Within LDA (VWN), ordered InCl₀.₅I₀.₅ [Amm2, orthorhombic] (+2.4% biaxial strain in the (001) plane) is found to have a hole effective mass (harmonic mean over directions) of 0.358 m_e. Within HSE06@PBE, lithium hydroxide [P4/nmm, tetragonal] (+1.5% uniaxial strain along [100], other dimensions held) is found to have a theoretical energy band gap of 6.08 eV. Ni₇Fe₃Mn₂ [Fmmm, orthorhombic] (+1% biaxial strain in the (001) plane) was studied in MEAM (force field), where its energy relative to the unstrained structure equals 2.287 meV atom⁻¹ and its average in-plane stress (tensile positive) equals 3.173 GPa. Within PBE, germanium nitride [I-43d, cubic] (remark: without LO-TO splitting) is found to have a highest optical phonon frequency at Γ of 808 cm-1. In the lab, Ge3N4 (Fd-3m) shows a highest zone-centre phonon of 856 cm⁻¹ (powder, Raman spectroscopy). Within r2SCAN, NiZn [R-3m] (started as C2/m) is found to have a mean density of states in a window of roughly ±0.2 eV centred on E_F of 0.733 states/eV per atom and a mean Fermi velocity ⟨v_F⟩ of 4.345 10⁵ m/s. CdGeSb2Se5 [P3m1] (+1% biaxial strain in the (0001) plane) was studied in rev-vdW-DF2, where its theoretical minimum direct band gap equals 0.185 eV. Within PBE, Nb₅TaN₆ [P-6m2, hexagonal] (at 5 GPa) is found to have a ΔV/V_0 of -1.504 %. ordered Hf₀.₅Ti₀.₅S₂ [P-3m1, trigonal] (+2% biaxial strain in the (0001) plane, other dimensions held) was studied in rev-vdW-DF2 (remark: without LO-TO splitting), where its highest optical phonon frequency at Γ equals 331 cm-1. Within PBEsol, NaCl-type protactinium nitride is found to have a formation energy per atom of -1.75 eV/atom. Within LDA, IrCo [P63/mmc] (+2.4% biaxial strain in the (0001) plane) (remark: not the ground state) is found to have a mean density of states in a window of roughly ±0.2 eV centred on E_F of 1.516 states/eV per atom, a mean Fermi velocity ⟨v_F⟩ of 2.986 10⁵ m/s, a spin polarisation in the vicinity of the Fermi level of -7.16 % and a highest spin magnetic moment among all atomic sites of 1.421 μB. AlB₅N₆ [R32, rhombohedral] (-2% biaxial strain in the (0001) plane) was studied in revPBE+D3(BJ), where its CBM effective mass equals 1.00 m_e. Within LDA, ordered Mg₀.₂₅Zn₀.₇₅S [Pm-3m, cubic] (at 7.5 GPa) (remark: doubtful) is found to have a mean density of states in a window of roughly ±0.2 eV centred on E_F of 0.104 states/eV per atom. hafnium phosphide [Fm-3m, cubic] was studied in PET-OMat-S (machine-learned potential), where its speed of sound (longitudinal, polycrystalline) equals 4.957 km s⁻¹, its polycrystalline shear wave velocity equals 2.768 km s⁻¹ and its Debye temperature Θ_D from the average sound velocity equals 350.4 K. Within PBEsol, L12 Ag₃Mg is found to have a volume per atom of 17.0 Å3/atom. When it is measured, the volume is 17.34 Å³/atom (diffraction). Within r2SCAN, Sn [Pm-3m] is found to have a volume per atom of 28.6 Å3/atom. Experiment gives Sn (I41/amd) a volume of 27.05 Å³/atom (diffraction). Within SevenNet-0+D3(BJ) (machine-learned potential), pilsenite (Bi₄Te₃) (+3% biaxial strain in the (0001) plane, other dimensions held) is found to have an energy relative to the unstrained structure of 15.02 meV atom⁻¹ and an average in-plane stress (tensile positive) of 2.268 GPa. ordered Nb₃Ga₀.₅Al₀.₅ [Pm-3, cubic] was studied in PBEsol, where its mean density of states in a window of roughly ±0.2 eV centred on E_F equals 1.381 states/eV per atom. Within PBEsol, HfZrO4 [I41/a] (+2.4% uniaxial strain along [001]) is found to have an average transverse strain of -0.246 %. Within PBE+U, CrCuNa₄F₈ [P4/mmm, tetragonal] is found to have a volume per atom of 14.3 Å3/atom. rock-salt ZnS [Fm-3m] was studied in PBE, where its bulk elastic modulus equals 88 GPa. When ZnS (Fm-3m) is measured, the bulk modulus is 103.6 GPa (6-coordinate, high-pressure phase). Within PBE, Pd2AuAg [C2/m] (at 5 GPa) is found to have a volume per atom of 16.0 Å3/atom. ordered Mg₀.₅Cd₀.₅SnP₂ [I-4, tetragonal] (+2% biaxial strain in the (001) plane) was studied in PET-OMat-S (machine-learned potential), where its volume per atom equals 26.3 Å3/atom. PtTeSe [P3m1] was studied in optB88-vdW, where its volume per atom equals 24.1 Å3/atom. Within SevenNet-0 (machine-learned potential), MnCr₂Sb₃ [P-3m1, trigonal] is found to have a C44 of 58.21 GPa, a Poisson's ratio (Voigt–Reuss–Hill average) of 0.303, a speed of sound (longitudinal, polycrystalline) of 4.128 km s⁻¹, a polycrystalline shear wave velocity of 2.193 km s⁻¹ and a Debye temperature Θ_D from the average sound velocity of 267.1 K. Within PBE+U, La2FeAlO6 [Fm-3m] (at 3 GPa) is found to have a magnetic moment per atom of 0.50 μ_B/atom. lanthanum yttrium oxide [Cm, monoclinic] was studied in LDA, where its volume per atom equals 14.7 Å3/atom. BaSb2O6 [P-31m] was studied in HSE06@PBE, where its theoretical minimum direct band gap equals 4.814 eV. Within PBE+D3(BJ), TaTiS2Se2 [C2/m] is found to have a smallest first-neighbour distance of tantalum of 2.462 Å and a longest Ta bond length in the first coordination shell of 2.573 Å. Pr2NiTiO6 [Fm-3m] (at 8 GPa) was studied in PBEsol, where its Fermi-level density of states equals 2.281 states/eV per atom, its spin polarisation in the vicinity of the Fermi level equals 82.37 % and its highest spin magnetic moment among all atomic sites equals 2.032 μB. ordered ZnSe₀.₅Te₀.₅ [R-3m, rhombohedral] was studied in LDA, where its volume per atom equals 20.1 Å3/atom. Within SevenNet-l3i5 (machine-learned potential), Sn₂NiAu [P3m1, trigonal] is found to have a frequency of the lowest Γ-point optical mode (negative values denote imaginary frequencies) of 29.65 cm-1. ordered W₀.₅Mo₀.₅ [Cmmm, orthorhombic] (-2% biaxial strain in the (100) plane) was studied in MACE-MPA-0 (machine-learned potential), where its volume per atom equals 15.5 Å3/atom.